DFT-PBE run on rock-salt titanium nitride finished: lattice constant a = 4.246 Å; vs experiment: a = 4.235 Å (powder X-ray diffraction)
revPBE+D3 run on spinel MnFe2O4 [Fd-3m] (remark: D3 may have made this false) finished: lattice constant a = 8.420 Å; vs experiment: a = 8.51 Å (spinel, ceramic, fired at 1330 C in air)
vdW-DF-cx run on B1 potassium iodide finished: lattice constant a = 7.056 Å; vs experiment: a = 7.066 Å (fcc, 298 K)
hybrid DFT (HSE06) run on clinopyroxene FeCaSi2O6 finished: lattice constant a = 9.870 Å, lattice constant b = 9.059 Å, lattice constant c = 5.270 Å, cell angle β = 105.15 degrees; vs experiment: a = 9.851, b = 9.021, c = 5.252 Å (powder XRD, on the paper's own axes)
vdW-DF3-opt2 run on A15 vanadium-gallium finished: lattice constant a = 4.745 Å; vs experiment: a = 4.817 Å (A15)
B3LYP run on zinc-blende GaSb [F-43m] finished: lattice constant a = 6.243 Å; vs experiment: a = 6.096 Å (300 K)
BEEF-vdW run on rock-salt RbH [Fm-3m] finished: lattice constant a = 6.127 Å; vs experiment: a = 6.052 Å (rock-salt)
rev-vdW-DF2 run on oldhamite (calcium sulfide) finished: lattice constant a = 5.660 Å; vs experiment: a = 5.7 Å (rock salt)